[PBE0] rhombohedral Cl2 Cs1 I1 [No. 166], selenium replacing iodine, 1/8 substitution: calculated energy of the lowest unoccupied state relative to the highest occupied state = 1.962 eV, total magnetization of the cell = 1 μB, max. atomic spin moment m_s = 0.498 μB
[DFT (PBE)] cubic Nb1 Ru2 Ti1(110) [No. 225], slab thickness = 6.6 Å (remark: doubtful): DOS near E_F (about ±0.2 eV) = 0.775 states/eV per atom
[DFT (PBEsol)] monoclinic Ge1 N4 Si1 Sn1 [No. 11], cerium replacing tin, 1/4 substitution: calculated maximum gap around the Fermi energy = 1.066 eV, calculated energy of the lowest unoccupied state relative to the highest occupied state = 1.066 eV
[DFT (r2SCAN)] ZrC [P63mc], Al substituting for Zr (site 1 of 3), 1 in 18: lattice parameter a = 3.617 Å, unit cell dimension c = 17.13 Å, mean distance between the dopant and its 4 nearest neighbours = 2.099 Å, per-atom volume change ΔV/V_0 = -1.376 %
[SevenNet-l3i5 (machine-learned potential)] rhombohedral ordered Ge₀.₇₅Si₀.₂₅ [No. 160], indium replacing germanium (next to 4 Ge), 1/21 substitution: energy of substitution = 0.55 eV
[LDA+U] tetragonal Hf1 O6 Pb1 Sr1 Ti1 [No. 82] (remark: doubtful): electron band mass = 0.81 m₀
[DFT (PBEsol)] trigonal Co1 Cu1 [No. 164] (remark: without LO-TO splitting): highest phonon wavenumber at q = 0 (without LO–TO splitting) = 312 cm-1
[rev-vdW-DF2] SnP, (100) film, about 12 Å thick, with Al for the outermost Sn: work function φ = 5.01 eV
[DFT (LDA)] monoclinic Se4 Sn1 Ti1 [No. 10], 2D form, 2L: DOS near E_F (about ±0.2 eV) = 0.235 states/eV per atom
[DFT (PBEsol)] orthorhombic PtSi, gallium replacing silicon, 25% Ga substitution: DOS near E_F (about ±0.4 eV) = 0.214 states/eV per atom
[DFT (PBEsol)] Co [Fm-3m], (110) surface, 6.1 Å film: ⟨d_NN⟩ = 2.357 Å, film thickness (nucleus to nucleus) = 4.683 Å, minimum interatomic distance = 2.342 Å
[r2SCAN+D3(BJ)] trigonal ordered Cd₀.₂₅Zn₀.₇₅O(11-20) [No. 156], slab thickness = 6.7 Å: calculated minimum direct band gap = 1.443 eV; vs expt.: Cd0.25Zn0.75O (alloy, P63mc): band gap = 2.46 eV (film, near-band-edge luminescence)
[AM05] tetragonal Cd1 S4 Y2 [No. 141], bismuth replacing cadmium, 1/4 substitution: calculated maximum gap around the Fermi energy = 1.396 eV, calculated energy of the lowest unoccupied state relative to the highest occupied state = 0.000 eV
[HSE06@PBE] LaSiGeTaO8 [I-4m2], (100) surface, 10.4 Å film: E_vac − E_VBM = 8.03 eV
[DFT (r2SCAN)] orthorhombic Al1 Na1 S1 Te1 [No. 25], bismuth replacing tellurium, 1/8 substitution: total magnetization of the cell = 1 μB, max. atomic spin moment m_s = 0.326 μB
[PBE+D3] cubic Cd4 F3 H5 [No. 215]: electron band mass = 0.32 m₀
[PBE+SOC] orthorhombic I1 In1(010) [No. 63], slab thickness = 6.2 Å: calculated E_g = 2.06 eV
[r2SCAN+SOC] orthorhombic Pd1 Pt1 Si2 [No. 26]: atomic volume = 14.9 Å3/atom
[DFT (PBE)] orthorhombic In1 Ni2 Sb1(100) [No. 31], slab thickness = 7.6 Å (remark: doubtful: it includes the strain energy of another functional's geometry): E_surf = 0.90 J/m2
[PBE+D3(BJ)] CuHFCl [R3m]: atomic volume = 17.4 Å3/atom
[DFT (LDA)] rhombohedral Cd1 Sn1 Te2(11-20) [No. 166], slab thickness = 6.5 Å: DOS near E_F (about ±0.2 eV) = 0.349 states/eV per atom
[DFT (PBE)] spinel MgRh₂O₄, gold replacing magnesium, 1/8 substitution (remark: doubtful): total magnetization of the cell = 0.960 μB
[DFT (PBEsol)] monoclinic Al1 In1 O3(010) [No. 9], slab thickness = 9.1 Å (remark: doubtful: the cells may differ in a second way, such as a distortion that only some of them made, so their differences needn't come from the stated change): EA = 4.60 eV
[SCAN] LiBeAs [P4/nmm], (100) surface, 14.9 Å film: EA = 2.78 eV
[DFT (r2SCAN)] beta-brass (CuZn): DOS near E_F (about ±0.4 eV) = 0.235 states/eV per atom
[PBE+D3(BJ)] orthorhombic O1 Sn1 [No. 31], fluorine replacing oxygen, 25% F doping, -0.5% biaxial strain in the (010) plane: lattice parameter a = 3.334 Å, length of lattice vector b = 5.678 Å, unit cell dimension c = 3.848 Å, mean distance between the dopant and its 3 nearest neighbours = 2.422 Å, per-atom volume change ΔV/V_0 = -1.040 %
[PET-MAD-S 1.6 (machine-learned potential)] trigonal ordered Si₀.₅Sn₀.₅(11-20) [No. 156], H-terminated 4.2 Å slab: surface energy γ relative to the bulk crystal and gas-phase H₂ = 0.384 J/m2
[HSE06@PBE] rhombohedral Ba2 La1 O6 Ta1 [No. 148], nitrogen replacing oxygen, 8.33% N substitution: calculated maximum gap around the Fermi energy = 1.954 eV, calculated energy of the lowest unoccupied state relative to the highest occupied state = 1.757 eV, total magnetization of the cell = 1 μB, max. atomic spin moment m_s = 0.263 μB
[hybrid DFT (HSE06)] Al1 Ga2 In3 S6, 2D form: calculated E_g = 3.03 eV
[rigid-ion Morse (force field)] akimotoite (MgSiO₃) [No. 148]: elastic tensor component C44 = 64.17 GPa, Poisson's ratio (Voigt–Reuss–Hill average) = 0.322, v_L (polycrystal) = 9.001 km s⁻¹, transverse acoustic velocity v_T in polycrystalline form = 4.616 km s⁻¹, Debye temperature derived from elastic moduli = 733.1 K; vs expt.: C44 = 106 GPa (ilmenite structure, 298 K), Poisson's ratio = 0.24 (akimotoite), longitudinal speed of sound = 10.11 km/s (ilmenite, 298 K, isotropic aggregate (VRH)), transverse speed of sound = 5.89 km/s (akimotoite), Debye temperature = 943 K (ilmenite, from elastic constants, from room-temperature mean sound velocity)
[DFT (r2SCAN)] monoclinic Mo1 N2 Ti1 [No. 12], vanadium replacing molybdenum (site 3 of 3), 1/8 substitution: DOS near E_F (about ±0.4 eV) = 0.390 states/eV per atom
[optB86b-vdW] Ti2TaAl3 [Pmmm], (110) surface, 9.2 Å film: DOS near E_F (about ±0.2 eV) = 0.954 states/eV per atom